Computed values

alpha-gallium mononitride, interstitial magnesium (Mg_{i}) by a hydrogen-like model (on r²SCAN's band mass) (remark: a hydrogen-like estimate) → donor ionisation energy EC − ED calculated with DD-RSH-CAM 0.03 eV, min(ET − EV, EC − ET) for the deepest defect level in DD-RSH-CAM 0.11 eV
Bi2BrO4Pr in P4/mmm, tetragonal by r²SCAN → V/N 18.4 Å3/atom [expt.: volume 17.89 Å³/atom (diffraction)]